DFT results

Within PBE, TiMg2SiO6 [Cm, No. 8] (remark: doubtful) is found to have an electron effective mass m* of 2.55 m_0.
BP [P-6m2] was studied in rev-vdW-DF2, where its volume equals 16 Å³ per atom. Experiment gives BP (F-43m) a volume of 11.77 Å³/atom (diffraction).
Within LDA, CdPbCs2Br6 [Pmm2, No. 25] is found to have a distance from lead to the furthest atom in its first coordination sphere of 2.912 Å.
ordered Ge0.5Si2Sn0.5C2 [P3m1, No. 156] was studied in SevenNet-0 (machine-learned potential), where its c44 equals 50.22 GPa.
MnFeCo6 [P4/mmm] (+1.6% biaxial strain in the (110) plane) was studied in PBEsol (remark: doubtful), where its a-axis length equals 3.475 Å, its lattice parameter c equals 7.059 Å, its density ρ equals 9.049 g/cm³, its nearest-neighbor distance averaged over all atoms equals 2.428 Å, its minimum first-shell coordination distance d_min of Co equals 2.428 Å and its distance from cobalt to the furthest atom in its first coordination sphere equals 2.496 Å.
CuNiCo2 [P-6m2, No. 187] was studied in PBE, where its volume equals 11 Å³ per atom.
MgZnO2 [P-4m2] (at 5 GPa) was studied in PBEsol, where its volume equals 11 Å³ per atom.
SrCaCo2O5 [Pmmm] (-2.4% biaxial strain in the (001) plane) was studied in MACE-MPA-0 (machine-learned potential), where its ΔE vs. the undeformed cell equals 11.31 meV atom⁻¹ and its average in-plane stress (σxx + σyy)/2 (tensile > 0) equals -6.312 GPa.
Within PBEsol, rocksalt vanadium(II) oxide [Fm-3m, No. 225] (biaxial ε∥ = +1.5%, (110) plane) is found to have a magnetic moment per atom of 0.0 Bohr magnetons per atom.
Within PBE, Hg3SSeTe [P3m1, No. 156] (in the Cd3SSeTe lattice) (remark: without LO-TO splitting) is found to have a maximum zone-center phonon frequency (no LO-TO splitting) of 236 cm^-1.
Within HSE06, GaAuS2 [P-6m2, No. 187] (in the TlGaS2 lattice) is found to have a computed energy gap of 0.0 eV.
Within LDA, MgSO4 [Cmcm] (-1.5% biaxial strain in the (001) plane) is found to have a computed min. direct gap of 5.938 eV.
A 2D sheet of molybdenum(IV) telluride (biaxial strain ε∥ = -0.5%) was studied in PBEsol, where its electron affinity (EA) equals 3.7 eV.
Within LDA, ordered Sc0.75Al0.25N [Pmmm, No. 47] is found to have a volume of 10 Å³ per atom.
Ge2Ga2Te5 [P-3m1, No. 164] was studied in PET-OMAD-S (machine-learned potential) (remark: doubtful: it includes the strain energy of another functional's geometry), where its ΔEf equals -0.1 eV/atom.
HfZrTi2Si8 [Amm2] (-2% biaxial strain in the (001) plane) was studied in r2SCAN, where its computed energy gap equals 0.0 eV.
FeCuCa2O4 [P4/mmm, No. 123] was studied in rigid-ion Morse (force field) (remark: doubtful: it relaxed to a cell whose proportions differ from the given one's by over 8%), where its VRH shear modulus G equals 71.09 GPa, its VRH Young's modulus equals 182.2 GPa, its c11 equals 359.0 GPa, its c12 equals 168.8 GPa, its c13 equals 25.21 GPa and its c33 equals 201.8 GPa.
Within LDA, δ-molybdenum mononitride [P6_3mc, No. 186] (remark: doubtful: the average over energy may be far from the value at the Fermi level itself, and can even change the other way) is found to have a mean density of states in a window of roughly ±0.4 eV centred on EF of 0.406 states/eV per atom.
Ti2Zr [P6/mmm, No. 191] (+1.5% biaxial strain in (0001), no Poisson relaxation) was studied in PBEsol, where its mean density of states in a window of roughly ±0.2 eV centred on EF equals 1.105 states/eV per atom, its ⟨vF⟩ equals 2.371 10⁵ m/s, its ΔE vs. the undeformed cell equals 4.854 meV atom⁻¹ and its average in-plane stress (σxx + σyy)/2 (tensile > 0) equals 3.810 GPa.
Within PBEsol, SnHfO4 [R-3m, No. 166] is found to have a volume of 11 Å³ per atom.
Within PET-OMat-S+D3(BJ) (machine-learned potential), ordered In0.75Ga0.25P0.75As0.25 [Pmm2, No. 25] (biaxial ε∥ = +2.4%, (001) plane) is found to have a volume of 25 Å³ per atom.
A sheet of ReSeTe was studied in PBEsol, where its mean density of states in a window of roughly ±0.2 eV centred on EF equals 0.878 states/eV per atom.
Ni3Al5 [P4/mmm] (-2% biaxial strain in the (001) plane) was studied in PET-MAD-S 1.6 (machine-learned potential), where its ΔE vs. the undeformed cell equals 2.685 meV atom⁻¹ and its average in-plane stress (σxx + σyy)/2 (tensile > 0) equals -1.881 GPa.
Within r2SCAN, RhLi [P-6m2, No. 187] (biaxial ε∥ = -2%, (0001) plane) is found to have a volume of 13 Å³ per atom.
Within PBEsol, In2Co3Te2 [R-3m, No. 166] (ferromagnetic configuration) is found to have a magnetic moment per atom of 0.3 Bohr magnetons per atom.
wurtzite cadmium(II) telluride [P6_3mc, No. 186] was studied in HSE06@PBE, where its computed energy gap equals 1.3 eV. In experiments on CdTe (wurtzite, P63mc), the band gap is 1.53 eV (nanostructure, micro-photoluminescence).
ordered Cd0.5Zn0.5S0.5Se0.5 [R3m, No. 160] was studied in LDA, where its volume equals 23 Å³ per atom.
Within PBE+D3(BJ), Ge3Si3N8 [Pm] (-2% biaxial strain in the (001) plane) is found to have a computed energy gap of 3.1 eV.
rocksalt caesium chloride was studied in HSE06, where its computed min. direct gap equals 6.131 eV. As measured, CsCl (CsCl type, Pm-3m) has a band gap of 8.3 eV (mostly low-temperature values).
ordered Al0.25Sc0.5In0.25N [I4/mmm, No. 139] was studied in PBEsol, where its volume equals 11 Å³ per atom.
Within EAM (force field), TiMg7 [P-6m2, No. 187] (biaxial ε∥ = +1.5%, (0001) plane) is found to have a volume of 22 Å³ per atom.
Within PBE, Ni2InBi [Pmn21] (+1.5% biaxial strain in the (010) plane) is found to have an a-axis length of 4.139 Å, a length of lattice vector b of 6.403 Å, a lattice parameter c of 5.436 Å, a density ρ of 10.17 g/cm³, a nearest-neighbor distance averaged over all atoms of 2.663 Å and a minimum first-shell coordination distance d_min of In of 2.647 Å.